Calculated properties

Task: estimate the PET-OMat-S (machine-learned potential) result for Sc6BiSb3Te2 (C2).
Answer: V/N 25.9 Å³/atom

Q: What does DFT (PBEsol) give for BeZn2STe2 (P6_3mc)?
A: The E_f is -0.49 eV atom⁻¹.

Q: What does HSE06 hybrid DFT give for FeMn4 (I4/m) (remark: not the ground state; doubtful)?
A: The average DOS within approximately ±0.2 eV of the Fermi level is 0.706 states/eV per atom.

Q: What does LAK give for TaTiN (P-3m1)?
A: The E_f is -1.16 eV atom⁻¹.

Q: What does DFT (PBEsol) give for MgCu2Sn2 (C2/m)?
A: The lowest ω_opt(Γ) (< 0 if imaginary) is 82.39 cm-1.

Task: estimate the MACE-MPA-0 (machine-learned potential) result for V4WRu (P4/mmm).
Answer: V/N 14.0 Å³/atom

Task: estimate the DFT (PBEsol) result for ordered Ta0.75Nb0.25NiGa (P-43m).
Answer: shear sound speed (polycrystalline) 3.022 km/s and θ_D from elastic constants 404.1 K

Task: estimate the rVV10 result for AgAuBr4 (C2/c).
Answer: Voigt–Reuss–Hill shear modulus 7.62 GPa, E_Hill 20.67 GPa, maximum zone-centre vibrational frequency of the computational cell 219.2 cm-1 and Poisson's ratio (Hill) 0.357

Task: estimate the DFT (PBEsol) result for ordered HgSe0.5Te0.5 (R3m) (+4.5% biaxial strain parallel to (11-20), zero out-of-plane strain) (remark: without LO-TO splitting).
Answer: ω_max(Γ) 143 cm-1

Task: estimate the r2SCAN+rVV10 result for Mo4WRu3 (P4/mmm).
Answer: average DOS within approximately ±0.2 eV of the Fermi level 1.161 states/eV per atom

Q: What does DFT-LDA give for LaCu2P2 (I4/mmm)?
A: The average DOS within approximately ±0.2 eV of the Fermi level is 0.329 states/eV per atom.

Q: What does DFT (PBEsol) give for Li5GaO4 (P2/m)?
A: The lowest ω_opt(Γ) (< 0 if imaginary) is 139.1 cm-1, the average electronic part of the relative permittivity is 3.443 and the orientationally averaged refractive index in the long-wavelength limit is 1.855.

Task: estimate the HSE06 hybrid DFT result for Sb2InGaS6 (R3).
Answer: E_f -0.36 eV atom⁻¹

Q: What does GFN1-xTB (tight binding) give for open-framework Si (Si24) (Cmcm) (-0.8% axial strain in the [010] direction)?
A: The V/N is 23.6 Å³/atom.
Measurements on unstrained Si (Fd-3m) find a volume of 20.02 Å³/atom (diffraction).

Task: estimate the PBEsol+DMFT result for NbH (Cccm).
Answer: maximum dynamically screened moment of a d shell in the paramagnetic state 0.050 μB, instantaneous d-shell moment (maximum over sites) 1.700 μB and mass enhancement factor 1.096

Q: What does r2SCAN meta-GGA give for CaBeF4 (I4_1/a) (+1.8% [110]/[001] shear strain) (remark: without LO-TO splitting)?
A: The ω_max(Γ) is 791 cm-1.

Task: estimate the HSE06 hybrid DFT result for ZrCdCu (P-6m2).
Answer: calculated bandgap energy 0.00 eV

Task: estimate the RPA@r2SCAN result for ZrAlC2 (P4/mmm).
Answer: E_f -0.09 eV atom⁻¹

Q: What does PBEsol+DMFT give for Ta2Ti4CN2 (C2)?
A: The maximum dynamically screened moment of a d shell in the paramagnetic state is 0.126 μB, the instantaneous d-shell moment (maximum over sites) is 1.565 μB and the mass enhancement factor is 1.131.

Q: What does PET-OMat-S (machine-learned potential) give for V3TiRh2 (P4mm)?
A: The elastic constant C44 is 71.37 GPa, the Poisson's ratio (Hill) is 0.364, the speed of sound (longitudinal, polycrystalline) is 5.719 km/s, the shear sound speed (polycrystalline) is 2.647 km/s and the θ_D from elastic constants is 367.8 K.

Q: What does DFT (PBEsol) give for Y2PtN2 (I4/mmm)?
A: The elastic constant C33 is 408.8 GPa, the elastic constant C44 is 67.15 GPa, the resistivity–mean free path product in the basal plane is 51.51 10⁻¹⁶ Ω m², the Poisson's ratio (Hill) is 0.264, the speed of sound (longitudinal, polycrystalline) is 5.671 km/s and the shear sound speed (polycrystalline) is 3.212 km/s.

Task: estimate the DFT (PBEsol) result for half-Heusler NbIrSn.
Answer: bulk modulus B 190 GPa

Task: estimate the BEEF-vdW result for D019 WCo3 (P6_3/mmc) (-3% axial strain in the [0001] direction).
Answer: calculated bandgap energy 0.00 eV

Q: What does HSE12s+SOC give for YNi3ZnAl (P2/m) (at the lattice parameters of CaNi3ZnAl)?
A: The average DOS within approximately ±0.2 eV of the Fermi level is 0.470 states/eV per atom.